Computed values

According to the Bethe-Salpeter equation (on r2SCAN's bands), tetragonal arsenic(V) oxide has a BSE-calculated electron–hole binding energy of the lowest-lying spin-singlet exciton of 0.535 eV, an E(S1) − E(T1) of 140.2 meV and an energy spacing from the lowest singlet exciton (S1) to the first nondark one of 145 meV.

According to r2SCAN+U, with HSE06's ε∞, Li2FeInO4 [I-4m2] has a static k value of 29.3.

According to r2SCAN, BaPd3Au2 [P6/mmm] has a cell volume per atom of 20.7 Å³/atom.

According to r2SCAN+rVV10, the (101) facet of Nb3SeS3 [P21/m] has a γ_surf of 1.08 J m⁻².

At the Boltzmann equation in r2SCAN+rVV10 level, CdGaSbS [Pmn21] (temperature: 300) shows a Tr(κL)/3 at 300 K from DFT (r2SCAN) and the Boltzmann transport equation of 8.99 W m⁻¹ K⁻¹, a 300 K lattice thermal conductivity (LTC) in the lowest-κ direction from r2SCAN Boltzmann transport calculations of 7.51 W m⁻¹ K⁻¹, a highest-to-lowest directional ratio of lattice thermal conductivity κl at 300 K obtained by solving the BTE with r2SCAN force constants of 1.42, a mean relative phonon linewidth at 300 K (BTE, r2SCAN) of 1.08 % and a fractional contribution of intermode tunnelling to κph at T = 300 K from the phonon Boltzmann equation in r2SCAN of 0.58 %.

At the r2SCANh level, Sr3Ga2As4 [C2/c] shows a ΔHf of -1.08 eV atom⁻¹.

At the r2SCAN level, Ba2PCl [R-3m] shows a r2SCAN electronic dielectric constant of 4.99.

According to r2SCAN's bands fitted to HSE06's (with spin-orbit coupling), Lu2UO6 [Immm] has a HSE06+SOC band gap of the bands used of 2.70 eV.

At the r2SCAN+rVV10 level, CuGaGeS4 [I-4] shows a cell volume per atom of 19.8 Å³/atom.

According to PBEsol, the (0001) surface of La2In [P63/mmc] has a work function Φ of 2.87 eV.

According to r2SCAN+rVV10, K4MgF6 [R-3c] has a bulk modulus of 40 GPa.

According to HSE06, Cu3VS4 [P-43m] has a magnetic moment per atom of 0.00 Bohr magnetons per atom.

According to r2SCAN, the (331) facet of ScTiRu2 [Fm-3m] has a work function Φ of 3.84 eV.

According to HSE06, Rb3TeSe2 [P-62m] has a calculated Eg (direct) of 1.86 eV.

According to HSEsol, of the electrons alone, at long wavelengths, sphalerite-type cadmium telluride has a Δn of 0.000 and a refractive index (RI) of 2.684. Experiment gives CdTe (F-43m) a refractive index of 2.84 (single crystal, infrared).

At the r2SCAN level, Sc2AsSe [P63/mmc] shows a magnetic moment per atom of 0.00 Bohr magnetons per atom.

According to r2SCAN, the (21-31) facet of Y2Mn5Co12 [R-3m] has a γ_surf of 1.87 J m⁻².

At the HSE06 level, InGa3O6 [P-1] shows a calculated Eg (direct) of 3.85 eV. When In0.5Ga1.5O3 (alloy, monoclinic beta-Ga2O3 type (dominant), C2/m) is measured, the band gap is 4.55 eV (film).

According to r2SCAN+U, monoclinic Y2MoO6 has an optical permittivity ε_opt of 4.41.

At the phonons alone in r2SCAN, at 300 K level, Ti3NbC4 [R-3m] (spin-orbit: if heavy) shows a phonon-limited electrical resistivity at 300 K (r2SCAN, including any spin-orbit correction) of 20.79 μΩ-cm and an electronic mean free path ℓ at T = 300 K from r²SCAN, with any spin–orbit coupling correction included of 6.9 nm.

At the r2SCAN level, HfTa2C3 [Immm] shows a cell volume per atom of 11.5 Å³/atom.

At the r2SCAN+U level, brownmillerite (tetracalcium aluminoferrite) shows a cell volume per atom of 12.0 Å³/atom.

At the r2SCAN level, β-copper(II) pyrovanadate [C2/c] shows a crystallographic density Dx of 3.87 g/cm³, a formation energy with respect to competing phases of -7 meV/atom and an E_coh of 5.25 eV atom⁻¹. In experiments on Cu2V2O7 (C2/c), the density is 3.86 g/cm³ (β (ziesite), measured specific gravity, synthetic).

At the r2SCAN level, Fe6CoAl [R-3m] shows a site magnetic moment (max.) of 2.83 Bohr magnetons, a magnetization of 2.11 T, a magnitude of the spin polarization at the Fermi level of 34 % and a magnetic energy difference ΔE = E_other − EFM (lowest-energy other order) of 163 meV per magnetic atom.